Calculated properties

Q: What does PBEsol give for a (100) film of MoFePtNi (about 7 Å thick, with Mn for the outermost Fe)?
A: The net spin moment is 0.58 Bohr magnetons per atom.

Q: What does LC-ωPBE give for the neutral V_{C} defect (site 2 of 2) in Si8C7Ge (F-43m, no. 216) (64-atom cell)?
A: The maximum spin magnetic moment on a single atom is 0.000 Bohr magnetons.

Task: estimate the LDA result for BiSbSe2Te (R3m, no. 160).
Answer: formation enthalpy -0.26 eV per atom

Q: What does PBEsol give for the (11-20) surface of Cr2RhN (R3m) (5.4 Å film) (remark: doubtful)?
A: The work function Φ is 4.54 eV.

Q: What does LDA give for Ba2TaNbO6 (Fm-3m, no. 225)?
A: The formation enthalpy is -3.30 eV per atom.

Task: estimate the HSE06 result for the Sr_{Ta} defect in γ-Ba4Ta2O9 (P6_3/m, no. 176) (1 in 4) (remark: doubtful).
Answer: calculated largest spacing between adjacent energy levels near the Fermi level 1.646 eV

Task: estimate the PBEsol result for the (100) surface plane of uranyl oxide (UO3) (P2_12_12_1, no. 19) (7.8 Å film).
Answer: VBM depth below vacuum 7.39 eV

Q: What does PBEsol give for a neutral In vacancy in antiperovskite La3InN (Pm-3m) (40-atom cell)?
A: The density of states within about 0.4 eV of the Fermi energy is 0.689 states/eV per atom.

Q: What does N12 give for the (11-20) surface of RhCo5Ni (R3m) (6.3 Å film)?
A: The density of states within about 0.2 eV of the Fermi energy is 1.329 states/eV per atom, the spin polarization around the Fermi energy is -53.65 % and the maximum spin magnetic moment on a single atom is 1.815 Bohr magnetons.

Task: estimate the PET-OMat-S (machine-learned potential) result for the (001) B20 PdGa surface (14.6 Å film).
Answer: γ_surf 1.04 J m-2

Task: estimate the HSE06 result for a (001)-oriented slab of manganese disilicide (MnSi2) (about 15 Å thick) (remark: doubtful).
Answer: work function Φ 4.61 eV

Q: What does HISS give for SnI2O6F2 (P2_1, no. 4)?
A: The calculated energy band gap is 5.79 eV.
As measured, it has a band gap of 4.08 eV.

Q: What does r2SCAN+rVV10+SOC give for the (100) surface of SrRhZn (P4/nmm) (4.5 Å film)?
A: The work function Φ is 2.97 eV.

Q: What does r2SCAN+rVV10 give for the neutral V_{Te} defect in a sheet of Ti2SiAsTe2 (24-atom cell) (remark: doubtful)?
A: The work function Φ is 4.67 eV.

Q: What does r2SCAN give for the (11-20) Zr6AlN surface (R-3, no. 148) (12.6 Å film)?
A: The mean distance to the closest neighbouring atom is 2.323 Å, the distance between the top and bottom atomic planes of the slab is 11.57 Å and the shortest interatomic contact is 2.084 Å.

Q: What does HSE06 give for Mg2ZrRh (P4mm, no. 99)?
A: The calculated energy band gap is 0.00 eV.

Q: What does r2SCAN give for BaCu3S3 (Pm-3n, no. 223)?
A: The density of states within about 0.4 eV of the Fermi energy is 0.313 states/eV per atom.

Task: estimate the HSE06 result for the (010) double perovskite strontium yttrium tantalate surface (5.9 Å film).
Answer: mean distance to the closest neighbouring atom 2.041 Å, distance between the top and bottom atomic planes of the slab 4.880 Å and shortest interatomic contact 1.855 Å

Task: estimate the HSE12s result for Sc2WRh9 (P4/mmm, no. 123).
Answer: density of states within about 0.4 eV of the Fermi energy 0.553 states/eV per atom

Q: What does PBEsol give for TlSe-type In0.5Ga0.5Se (I4/mcm, no. 140)?
A: The volume is 24.5 Å³ per atom.

Task: estimate the HSE06 result for Ca2Nb2SnGe (Cmcm) (remark: doubtful: it includes the strain energy of another functional's geometry).
Answer: formation enthalpy -0.37 eV per atom

Q: What does OFR2 give for MnCu2Al Heusler alloy (Fm-3m)?
A: The net spin moment is 0.90 Bohr magnetons per atom.
Experimentally, MnCu2Al (Fm-3m) has a saturation moment per atom of 1.03 μB (L2_1).

Q: What does r2SCAN give for the (10-10) surface of Ti2AlN (P63/mmc) (12.8 Å film)?
A: The mean distance to the closest neighbouring atom is 2.231 Å, the distance between the top and bottom atomic planes of the slab is 11.77 Å and the shortest interatomic contact is 2.009 Å.

Task: estimate the r2SCAN result for a two-dimensional structure of NbW3Te8 (remark: doubtful: the cell and its end members may not have kept one structure).
Answer: mixing energy relative to isostructural WTe2 and NbTe2 sheets 5.413 meV per atom